Computed values

At the PBEsol level, fluorite CaF₂ ((001)-plane biaxial strain: +1%) shows a cell volume per atom of 13.5 Å³ per atom. Experimentally, unstrained CaF2 (Fm-3m) has a volume of 13.59 Å³/atom (diffraction).

At the SCAN level, fcc Ir shows a cell volume per atom of 13.6 Å³ per atom. In experiments on it, the volume is 14.15 Å³/atom (diffraction).

At the PET-OMat-S (machine-learned potential) level, hexagonal intermetallic Ti₇Nb₂ in P-6m2, no. 187 (+0.8% axial strain in the [0001] direction) shows a cell volume per atom of 17.6 Å³ per atom.

At the LDA level, thiospinel CuTi₂S₄ shows a cell volume per atom of 17.0 Å³ per atom. As measured, it has a volume of 17.89 Å³/atom (293 K, diffraction).

According to PET-OMAD-S (machine-learned potential), monoclinic tantalum niobium vanadium nitride (Ta₂Nb₂V₃N₇) in C2/m, no. 12 has a cell volume per atom of 9.7 Å³ per atom.

At the PBE level, rhombohedral ordered Sn₀.₃Ge₀.₇ in R3m, no. 160 ((0001)-plane biaxial strain: +1.5%) shows a cell volume per atom of 28.3 Å³ per atom.

According to MEAM (force field), osbornite (TiN) (external pressure of 3 GPa) has a cell volume per atom of 9.5 Å³ per atom. In the lab, TiN (Fm-3m) at ambient pressure shows a volume of 9.51 Å³/atom (diffraction).

According to MACE-MPA-0 (machine-learned potential), rhombohedral Bi in R-3m, no. 166 has a cell volume per atom of 37.0 Å³ per atom. Measurements on it find a volume of 35.38 Å³/atom (diffraction).

At the PET-OMAD-S (machine-learned potential) level, Sn2S3Te in C2 (at 1 GPa) shows a cell volume per atom of 27.8 Å³ per atom.

According to PBEsol, In3AlAs3Sb in R3m has a cell volume per atom of 28.4 Å³ per atom.

According to PBEsol, rhombohedral yttrium scandium nitride (YSc₄N₅) in R-3m, no. 166 ((10-10)-plane biaxial strain: +0.8%) has a cell volume per atom of 11.9 Å³ per atom.

According to PBEsol, MgFe2O4 in I41/amd (+2.4% biaxial strain in the (100) plane) has a cell volume per atom of 10.8 Å³ per atom. In the lab, unstrained MgFe2O4 (P4122) shows a volume of 9.98 Å³/atom (diffraction).

According to PBE+U, EuHg2Cd2 in P42/mnm has a cell volume per atom of 27.3 Å³ per atom.

At the PET-OMAD-S+D3(BJ) (machine-learned potential) level, monoclinic BAl₇N₈ in Pm, no. 6 shows a cell volume per atom of 9.7 Å³ per atom.

According to PBE, cubic nickel palladium rhodium sulfide (NiPdRh₄S₈) in F-43m, no. 216 has a cell volume per atom of 17.0 Å³ per atom.

At the GFN1-xTB (tight binding) level, monoclinic ordered Ga₀.₇₅Al₀.₂₅P₀.₂₅As₀.₇₅ in Pm, no. 6 shows a cell volume per atom of 23.0 Å³ per atom.

At the PET-OMAD-S (machine-learned potential) level, cubic titanium silicide (Ti₂Si) in Fd-3m, no. 227 shows a cell volume per atom of 16.8 Å³ per atom.

According to MACE-MPA-0 (machine-learned potential), hexagonal ordered Ir₂Si₀.₅Ge₀.₅ in P-6m2, no. 187 has a cell volume per atom of 14.2 Å³ per atom.

At the LDA level, NiAs-type NiBi in P63/mmc (-1% uniaxial strain along [0001]) shows a cell volume per atom of 18.4 Å³ per atom.

At the PBE level, bcc Fe in Im-3m, no. 229 (initial structure: BCC) shows a cell volume per atom of 11.3 Å³ per atom. Experiment gives it a volume of 11.76 Å³/atom (298 K, diffraction).

At the PET-OMat-S (machine-learned potential) level, hexagonal intermetallic CoAl in P6₃/mmc, no. 194 shows a cell volume per atom of 12.3 Å³ per atom.

According to PW91, fluorite-type CoSi2 in Fm-3m has a cell volume per atom of 12.9 Å³ per atom. Measurements on it find a volume of 12.87 Å³/atom (diffraction).

According to PBEsol, IrRhAl2 in P4/mmm (-1% biaxial strain in the (001) plane) has a cell volume per atom of 13.1 Å³ per atom.

At the LDA level, rhombohedral ordered Sn₀.₃Si₀.₇ in R3m, no. 160 ((0001)-plane biaxial strain: +1.5%) shows a cell volume per atom of 23.8 Å³ per atom.

According to PBE, orthorhombic Pt₄Pd₂GeSi₂ in Immm, no. 71 has a cell volume per atom of 16.3 Å³ per atom.

According to PBE+D3(BJ), t-BaSnF₄ has a cell volume per atom of 17.5 Å³ per atom.

According to PBE, Ni2Cu3 in C2/m (+2.4% biaxial strain in the (001) plane) has a cell volume per atom of 11.7 Å³ per atom.

According to LDA, hexagonal nickel oxide (NiO₂) in P6₃/mmc, no. 194 has a cell volume per atom of 10.3 Å³ per atom.

According to r²SCAN, HgZn3S4 in P-4m2 (-2.4% biaxial strain in the (001) plane) has a cell volume per atom of 20.6 Å³ per atom.

At the CHGNet 0.3.0 (machine-learned potential) level, orthorhombic silver antimonide (Ag₃Sb) in Pmmn, no. 59 ((010)-plane biaxial strain: -1%) shows a cell volume per atom of 19.8 Å³ per atom. When unstrained Ag3Sb (Pmmn) is measured, the volume is 19.03 Å³/atom (diffraction).

At the SevenNet-0+D3(BJ) (machine-learned potential) level, hexagonal ordered BiGa₀.₅In₀.₅O₃ in P-6m2, no. 187 shows a cell volume per atom of 14.5 Å³ per atom.

At the PBE level, cubic titanium germanide (TiGe) in F-43m, no. 216 shows a cell volume per atom of 24.9 Å³ per atom.